Computed values

HSE06 run on C-type Lu2Si2O7 finished: theoretical bandgap = 6.52 eV [experiment: optical gap = 7.15 eV (10 K, exciton peak in synchrotron VUV luminescence excitation)]
r2SCAN+rVV10 run on Al2SbP in P-4m2 finished: magnetic moment per atom = 0.00 Bohr magnetons per atom
r2SCAN run on Bi4Ga2O9 in P21/c finished: D_calc = 7.62 g/cm³, ΔE vs. competing phases = 30 meV/atom, cohesion energy = 4.19 eV atom⁻¹
an optimally tuned hybrid (PBE-based) run on PbBe4TiO7 in P63mc finished: tuned fraction of short-range exact exchange = 26.1 %, quadratic spread of the Wannier function used to tune the functional = 1.33 Å²
r2SCAN+rVV10 run on Cu3Sn in P-3m1, trigonal finished: magnetic moment per atom = 0.00 Bohr magnetons per atom
r2SCAN run on GdPaO4 in P4/mmm, tetragonal finished: shear modulus G = 87 GPa, modulus of elasticity = 229 GPa
r2SCAN+rVV10 run on Na2SeS in P-3m1, trigonal, (01-11) surface plane finished: γ_surf = 0.46 J/m²
r2SCAN run on Ag2Ga2SeS3 in C2, monoclinic finished: magnetic moment per atom = 0.00 Bohr magnetons per atom
r2SCAN run on Ba2Cu2HfTe5 in C2/m, monoclinic finished: magnetic moment per atom = 0.00 Bohr magnetons per atom
r2SCAN run on LiRuTeO6 in P-31c, trigonal finished: bulk modulus B0 = 75 GPa
an optimally tuned hybrid (PBE-based, with a spin-orbit correction) run on Cs3NbTe4 in Pnma finished: theoretical optimally tuned hybrid-functional separation between the lowest direct gap and the fundamental gap = 0.00 eV
r2SCAN run on Nb4Ru5Sn4 in P-43m, cubic finished: shear modulus G = 57 GPa, modulus of elasticity = 155 GPa
r2SCAN run on Na2PdSnSe4 in I4/mcm, (110) surface finished: γ_surf = 0.22 J/m²
r2SCAN run on GaB6 in R-3m, rhombohedral finished: magnetic moment per atom = 0.00 Bohr magnetons per atom
r2SCAN run on Hf2Ti6C3N4 in P4332, cubic, isolated Cu impurity finished: Cu solution enthalpy = 2.89 eV, solution energy of Cu referenced to its chemical potential at saturation = 2.99 eV, volume change per Cu solute atom = 9.5 Å³, ΔH_sol(saturation) − ΔH_sol(elemental reference) = 0.11 eV
r2SCAN run on LaYRh2 in Amm2, orthorhombic finished: magnetic moment per atom = 0.00 Bohr magnetons per atom
r2SCANh run on Na2IrN in Cmcm finished: volume per atom = 17.0 Å3/atom
HSE06 run on Na3SbBr6 in P21/c finished: theoretical bandgap = 3.71 eV
the study of adsorption in the RPA (on RPBE's orbitals and structures) run on MgRh2Sn2 in P-3m1, trigonal, (11-20) surface plane, sites: 2 finished: RPA energy of atop CO relative to its most stable non-atop site = -0.41 eV
r2SCAN run on Zn3Ga2Sn2SiN8 in Pc, monoclinic, (110) surface plane (remark: may be polar) finished: γ_surf = 1.60 J/m²
r2SCAN run on Cs2Bi6O3S6Cl2 in C2/m, monoclinic finished: enthalpy of formation = -1.02 eV atom⁻¹
r2SCAN+rVV10 run on Ag22Cu8TiTa8MoTe36Se4 in P-4, tetragonal finished: magnetic moment per atom = 0.00 Bohr magnetons per atom
r2SCAN run on Ag3Zn4F12 in Im-3 finished: Wulff shape elongation = 1, equilibrium morphology flatness = 1, average surface energy of the equilibrium crystal shape = 0.51 J/m², formation energy at a particle size of 5 nm = -2.023 eV atom⁻¹, degree of sphericity of the equilibrium crystal habit = 0.94
r2SCAN+rVV10 run on PbLu4Se3 in Pm-3m, cubic finished: shear modulus G = 49 GPa, modulus of elasticity = 122 GPa